Ho5NiPb3 in P63/mcm by DFT (PBEsol) → volume 25.5 Å³ per atom
monoclinic Sr₄Cu₂O₇ in P2₁/c by hybrid DFT (HSE06) → static permittivity 13.5
trigonal ordered Cd₀.₂₅Zn₀.₇₅O in P3m1, temperature: 300, mass of: Cd, mass: 24.3 by Boltzmann equation in the hybrid HSE06, with Cd's mass set to 24.3 → mean lattice thermal conductivity at 300 K by the Boltzmann equation in HSE06, with one element's mass changed 21.89 W/(m K), lattice thermal conductivity in its best direction at 300 K by the Boltzmann equation in HSE06, with one element's mass changed 24.16 W/(m K), lattice thermal conductivity in its worst direction at 300 K by the Boltzmann equation in HSE06, with one element's mass changed 17.35 W/(m K), ratio of the best direction's lattice thermal conductivity to the worst's at 300 K by the Boltzmann equation in HSE06, with one element's mass changed 1.39, mean lattice thermal conductivity with one isotope of each element at 300 K by the Boltzmann equation in HSE06, with one element's mass changed 23.14 W/(m K), mean width of the phonons, as a share of their frequency, at 300 K by the Boltzmann equation in HSE06, with one element's mass changed 1.34 %
triclinic Fe₂₁O₂₃ in P1 by r²SCAN+U → energy of formation -1.47 eV per atom
NaZn2Al4 in Cmmm by DFT (r2SCAN) → ratio of the second-greatest to the greatest of the three principal plasma energies 0.88, share of sunlight that a flat surface absorbs 26 %, transmittance of daylight through a film 10 nm thick 9 %, plasmonic quality −ε1/ε2 at 633 nm 0.12, reflectance at 633 nm 70 %, contrast of the reflectance between polarisations at 633 nm 9 points
Er4Si3 in I-43d by hybrid DFT (HSE06) (remark: 4f moments left out) → net moment 0.00 μB per atom
orthorhombic Ba₃TaAs₃O in Pnma by r²SCAN+rVV10 → energy of formation -1.70 eV per atom
tetragonal Pd₄S in P-42₁c by DFT (r2SCAN) → volume 14.9 Å³ per atom
chalcopyrite ZnSiAs₂ by hybrid DFT (HSE06) → computed least direct gap 1.77 eV [measured: smallest direct gap 2.13 eV (300 K, A transition, electroreflectance)]
SrScO(BO3) in Pnma by DFT (r2SCAN) → electronic permittivity 3.31, lowest optical vibration at Γ 59 cm⁻¹, highest vibration at Γ, with the longitudinal shift 1376 cm⁻¹
tetragonal ErMn₂Ge₂ in I4/mmm by DFT (r2SCAN) → volume 17.7 Å³ per atom
orthorhombic LaBO₃ in Pnma by HSE06 with independent particles, at 193 nm → birefringence at 193 nm, if that lies below the direct gap, on HSE06's bands 0.135, refractive index at 193 nm, if that lies below the direct gap, on HSE06's bands 2.12
Ti₂TlC MAX phase by DFT (r2SCAN) → bulk modulus 135 GPa
rhombohedral Nb₆MoRu in R-3m by r²SCAN+rVV10 → energy of formation -0.15 eV per atom
melilite-type Er₂Be₂GeO₇, (201) surface by DFT (r2SCAN) → surface energy 1.38 J/m²
orthorhombic CdAlSbTe in Pmn2₁ by r²SCAN+rVV10, from the elastic constants → longitudinal sound speed of a polycrystal 3.87 km/s, shear sound speed of a polycrystal 2.04 km/s, Debye temperature from the elastic constants 212 K
rhombohedral Co₈GaGe₇ in R3 by DFT (r2SCAN) → net moment 0.00 μB per atom
orthorhombic ZnMoTeO₆ in P2₁2₁2 by r²SCAN+rVV10 → volume 12.9 Å³ per atom [measured: volume 13.16 Å³/atom (293 K, diffraction)]
rhombohedral ZnScGaO₄ in R3m by DD-r²SCANH with spin-orbit coupling → excess of the least direct gap over the band gap by DD-r2SCANH 0.00 eV
tetragonal ScTi₂Al₅ in I4/mmm by isotropic Eliashberg theory in PBEsol → superconducting temperature by isotropic Eliashberg theory 0.0 K
hexagonal CeNiTl in P-62m by DFT (r2SCAN) (remark: the magnetic order is undecided) → net moment 0.00 μB per atom
tetragonal SrNdAlO₄ in I4mm, (100) surface by r²SCAN+rVV10 → surface energy 1.67 J/m²
orthorhombic LiCa₃Sb in Cmcm by DFT (r2SCAN) → volume 30.3 Å³ per atom
tetragonal ZnAl₂GeN₄ in I-42m by DFT (r2SCAN) → density 4.73 g/cm³, energy above competing phases 9 meV/atom
rhombohedral ordered GeTe₀.₅S₀.₅ in R-3m by DFT (r2SCAN) → computed band gap 0.28 eV
monoclinic BaGe₇N₁₀ in Pc by r²SCAN, of the electrons alone, at long wavelengths → birefringence 0.044, refractive index 2.170
hexagonal Ta₅Si₃N in P6₃/mcm by DFT (PBEsol) → net moment 0.00 μB per atom
Ti2TaC in C2/m by DFT (r2SCAN) → density 8.41 g/cm³, energy above competing phases 84 meV/atom, cohesive energy 6.72 eV/atom, states at Fermi level 0.84 per eV per atom
orthorhombic Y₄BS₃ in Cmmm, gap: HSE06, wavelength: 365, period: 100, width: 30, height: 150 by PBEsol, with independent particles → film's refractive index n at 365 nm 2.28, film's extinction coefficient k at 365 nm 1.03
orthorhombic Fe₅Al₆ in Immm by Meep, on r²SCAN → wire-grid extinction ratio at 193 nm 21.7 dB, wire-grid transmittance at 193 nm 33 %
trigonal In₂Ga₃As₃S₃ in P31m by hybrid DFT (HSE06) → computed band gap 1.63 eV
MgCdSn2P4 in I-4, temperature: 300, mass of: Mg, mass: 112.4 by Boltzmann equation in r²SCAN, with Mg's mass set to 112.4 → share of the lattice thermal conductivity that is tunnelling between modes at 300 K by the Boltzmann equation in r2SCAN, with one element's mass changed 0.27 %, share of the heat-carrying phonons' scattering that is by four-phonon collisions at 300 K by the Boltzmann equation in r2SCAN, with one element's mass changed 14.7 %, free path beyond which half of the heat is carried at 300 K by the Boltzmann equation in r2SCAN, with one element's mass changed 383.3 nm, lattice thermal conductivity along a at 300 K by the Boltzmann equation in r2SCAN, with one element's mass changed 20.01 W/(m K), lattice thermal conductivity along b at 300 K by the Boltzmann equation in r2SCAN, with one element's mass changed 20.01 W/(m K), lattice thermal conductivity along c at 300 K by the Boltzmann equation in r2SCAN, with one element's mass changed 21.23 W/(m K)